Simulation summary

crystal & space group & case & functional & remark & result & expt. \\
\hline
BaO6PbZr2 & No. 38 & - & DFT (LDA) & doubtful: it includes the strain energy of another functional's geometry & E_f -3.24 eV atom⁻¹ & - \\
GdMoO6Sr2 & No. 14 & - & PBE+U & - & largest single-site spin moment (m_max) 6.840 μ_B & - \\
GeSb2Te4 & - & sheet & DFT-PBEsol & - & hole effective mass (harmonic mean over directions) 0.236 m_e & - \\
Ge4SSe3 & No. 2 & - & rev-vdW-DF2 & doubtful: the k-points may have missed a band edge, or a crossing of bands & calculated band gap 0.95 eV & GeS0.25Se0.75 (alloy, Pnma): band gap 1.27 eV (nanostructure, diffuse reflectance) \\
Al5CoNi2Ru & No. 25 & at a pressure of 16 GPa & RPBE & - & mean density of states in a window of roughly ±0.2 eV centred on EF 0.780 states/eV per atom; spin polarization around the Fermi energy -14.88 % & - \\
Ge3Ni3Si2Y2 & No. 72 & - & DFT-PBE & - & V/N 16.0 Å³/atom & - \\
Al2NbNi9 & No. 123 & under uniaxial strain of +0.75% in the [100] direction & PW91 & doubtful & mean density of states in a window of roughly ±0.4 eV centred on EF 0.495 states/eV per atom & - \\
HgPbTe2 & No. 166 & - & revTPSS & - & mean density of states in a window of roughly ±0.2 eV centred on EF 0.342 states/eV per atom; mean magnitude of the group velocity on the Fermi surface 6.144 10⁵ m/s & - \\
LiCl & P63mc & +1.6% uniaxial strain along [0001], other dimensions held & GW (G0W0@LDA) & - & calculated lowest direct band-gap energy E_dir 8.801 eV & unstrained LiCl (Fm-3m): band gap 9.4 eV \\
BeSe & P42/mnm & - & GFN1-xTB (tight binding) & - & total energy per atom referenced to the wurtzite (B4) structure 68.97 meV per atom & - \\
LaLuO3 & No. 140 & - & PBE0 & - & calculated lowest direct band-gap energy E_dir 5.091 eV & LaLuO3 (perovskite, Pnma): optical gap 5.6 eV \\
In2Sc2SeTe5 & - & sheet & GLLB-SC & - & calculated lowest direct band-gap energy E_dir 0.724 eV & - \\
Br2Co & - & sheet & PET-OMat-S (machine-learned potential) & - & average in-plane Young's modulus Y2D 32.90 N/m & - \\
CoSO4 & Cmcm & at 4.5 GPa & DFT-r2SCAN & without LO-TO splitting & maximum zone-center phonon frequency (no LO-TO splitting) 1235 cm^-1 & - \\
AlBiMnTe4 & - & sheet & DFT-PBE & doubtful & mean density of states in a window of roughly ±0.2 eV centred on EF 0.136 states/eV per atom; spin polarization around the Fermi energy 72.98 % & - \\
Al2GaN3 & No. 36 & - & HSE06@PBE & - & calculated lowest direct band-gap energy E_dir 4.693 eV & Al2GaN3 (alloy, P63mc): band gap 4.87 eV (film, optical transmittance and reflectance) \\
AgBaIn2Rh & No. 107 & - & DFT-PBEsol & doubtful & c-axis lattice parameter 11.78 Å & - \\
HfO4Si & No. 65 & - & DFT-PBEsol & - & average high-frequency dielectric constant 4.319; static refractive index n(0) averaged over directions 2.078 & HfO4Si (phase not stated): electronic permittivity 3.8 \\
GeSi3O8 & P2/m & - & DFT-PBE & - & E_f -2.34 eV atom⁻¹ & - \\
hexagonal La2O2S & P-3m1 & +2.4% uniaxial strain along [0001] & MACE-MPA-0 (machine-learned potential) & - & V/N 20.1 Å³/atom & unstrained La2O2S (P-3m1): volume 19.70 Å³/atom (diffraction) \\
InTe & - & sheet, isotropic in-plane strain of +0.5% & DFT (LDA) & - & effective mass of electrons 0.13 m_e & - \\
In4SSe3 & No. 156 & under uniaxial strain of -0.5% in the [1-100] direction & PBE+D3(BJ) & - & V/N 28.2 Å³/atom & - \\
BaO6SrTi2 & No. 8 & under uniaxial strain of +1% in the [100] direction & r2SCAN+rVV10 & - & calculated lowest direct band-gap energy E_dir 2.755 eV & BaO6SrTi2 (alloy, Pm-3m): smallest direct gap 3.96 eV (film, optical transmittance) \\
S2W & - & sheet, uniaxial Δa/a0 = +4.5%, with a the shortest lattice vector & MACE-MPA-0 (machine-learned potential) & without LO-TO splitting & maximum zone-center phonon frequency (no LO-TO splitting) 409 cm^-1 & - \\